formula & space group & theory & magnetization M [Bohr magnetons per atom] & experiment \\
\hline
Ni$_2$Fe & Immm & r²SCAN & 1.4 & Ni2Fe (alloy, Fm-3m): saturation moment per atom 1.444 μB (2 K, SQUID) \\
Pt$_3$FeCa$_2$Si$_4$ & P-4m2 & r²SCAN & 0.0 & - \\
Co6Zn2CN & P4/mmm & r²SCAN & 0.6 & - \\
CsFeO4 & Pnma & r2SCAN+U & 0.2 & - \\
GaCr$_8$Ta$_3$ & P3m1 & r²SCAN & 0.0 & - \\
Ga$_6$NbSc$_5$ & C2/m & r²SCAN & 0.0 & - \\
K2Ac2PaTe6 & C2/m & r2SCAN+rVV10 & 0.1 & - \\
Zr2CrNiIr2Al2 & P-4m2 & r²SCAN & 0.3 & - \\
ScZrTi & Cmcm & r²SCAN & 0.0 & - \\
Hf3TiZn8 & P3m1 & r²SCAN & 0.0 & - \\
MoTa$_2$Te$_2$S$_4$ & P3m1 & r2SCAN+rVV10 & 0.1 & - \\
Zr$_3$MnK$_2$S$_8$ & R3m & r2SCAN+rVV10 & 0.0 & - \\
CoYB$_2$ & Pnma & r²SCAN & 0.0 & - \\
K$_3$NpP$_2$O$_8$ & P2$_1$/m & r²SCAN & 0.3 & - \\
YCo3Cu2 & P6/mmm & r²SCAN & 0.0 & - \\
Pd$_{12}$Ni$_5$Fe & Cmmm & r²SCAN & 0.7 & - \\